DFT results

Calculations on orthorhombic GeHf2O8Sn [Cmm2] with HSEsol yield a calculated smallest direct gap of 3.896 eV.
Calculations on rhombohedral BiLiO3 [R-3c] with HSE06@PBE yield a calculated smallest direct gap of 1.523 eV. When BiLiO3 (Pccn) is measured, the optical gap is 1.63 eV (diffuse reflectance).
With WC, we obtain for Fe [I4/mmm] a volume of 10.4 Å³ per atom. In the lab, Fe (Im-3m) shows a volume of 11.84 Å³/atom (diffraction).
Calculations on a sheet of FeSe with LDA (remark: doubtful) yield a density of states within about 0.2 eV of the Fermi level of 0.658 states/eV per atom.